First-principles data

Compound & Symmetry & System & Theory & Remark & Result & observed \\
\hline
tetragonal O$_{3}$SrTi & #140 & uniaxial ε_[100] = +2%, ε$_{⊥}$ = 0 & HSE06 & - & computed smallest direct gap 3.243 eV & unstrained O3SrTi (perovskite, I4/mcm): band gap 3.26 eV (single crystal, 3 K, optical absorption) \\
Ba2CaS3 & Immm & on the lattice of Ba2SrS3 & r2SCAN & - & computed smallest direct gap 2.754 eV & - \\
MgO$_{6}$Ra$_{2}$Se & #225 & - & LAK & - & computed smallest direct gap 1.383 eV & - \\
GaKSSe & #160 & - & HISS & - & computed smallest direct gap 2.617 eV & - \\
CaO$_{6}$SnY$_{2}$ & #146 & (10$\bar{1}$0) in-plane biaxial strain of +4.5%, no out-of-plane cell relaxation & LMBJ & - & computed smallest direct gap 5.315 eV & - \\
BaYF5 & P4/mmm & -1.5% biaxial strain in the (001) plane & r2SCAN+D3(BJ) & - & computed smallest direct gap 7.367 eV & - \\
BeMg$_{2}$P$_{2}$ & #156 & - & MN15 & - & computed smallest direct gap 4.282 eV & - \\
InN$_{2}$Sc & #164 & - & evGW@r2SCAN & - & computed smallest direct gap 2.205 eV & - \\
As$_{4}$GaIn$_{4}$Sb & #119 & +1.5% equibiaxial strain in (001) & HSE06 & - & computed smallest direct gap 0.187 eV; energy relative to the unstrained structure 3.227 meV atom⁻¹; average in-plane stress (tensile positive) 1.190 GPa & - \\
LiRhSbY & #216 & - & HSE06 & - & computed smallest direct gap 1.340 eV & - \\
CdInPSe & #160 & - & r2SCAN & - & computed smallest direct gap 0.937 eV & - \\
Ga3BP4 & Amm2 & - & PBEsol+SOC & - & computed smallest direct gap 0.838 eV & - \\
Al$_{3}$AsGaP$_{3}$ & #25 & - & r2SCAN & - & computed smallest direct gap 1.859 eV & - \\
Cl$_{3}$NaZn & #148 & - & LDA & - & computed smallest direct gap 4.492 eV & - \\
H$_{4}$PdSr$_{2}$ & #139 & - & r2SCAN0 & - & computed smallest direct gap 2.834 eV & - \\
scheelite CaO$_{4}$W & - & uniaxial strain ε = -1% along [001] & HSE06 & - & computed smallest direct gap 5.824 eV; energy relative to the unstrained structure 0.435 meV atom⁻¹; uniaxial stress (tension positive) -1.082 GPa & - \\
Ca3SnS4 & Pmmm & on the lattice of Ca3GeS4 & TASK & - & computed smallest direct gap 0.742 eV & - \\
ZnS & P3m1 & - & HSE06 & - & computed smallest direct gap 3.324 eV & ZnS (sphalerite, F-43m): band gap 3.7 eV (0 K) \\
Ag$_{2}$NaTe$_{2}$Tl & #164 & in the unit cell of NaTlAu$_{2}$Te$_{2}$ & HSE06 & - & computed smallest direct gap 1.090 eV & - \\
BaFScSi & #129 & +0.75% equibiaxial strain in (100) & HISS & doubtful: the k-points may have missed a band edge, or a crossing of bands & computed smallest direct gap 1.663 eV & - \\
S$_{3}$Se$_{2}$TeZr$_{3}$ & #8 & +0.75% equibiaxial strain in (001) & vdW-DF-cx & doubtful: the gap is so narrow that the bands may be crossed or inverted & computed smallest direct gap 0.293 eV & - \\
Al$_{3}$AsNP & #44 & - & r2SCAN0 & - & computed smallest direct gap 2.146 eV & - \\
Al$_{2}$AsGaP$_{2}$ & #44 & - & evGW0@r2SCAN & - & computed smallest direct gap 2.557 eV & - \\
Al$_{2}$GaInN$_{4}$ & #166 & uniaxial strain ε = -1% along [0001] & HSE06 & - & computed smallest direct gap 3.841 eV & - \\